Calculated properties

[r2SCAN meta-GGA] Sr₂PtIn₂ in C2/m: volume = 29.4 Å³/atom
[r2SCAN+rVV10] BiSBr in Pnma: volume = 29.1 Å³/atom; vs lab value: volume = 26.00 Å³/atom (diffraction)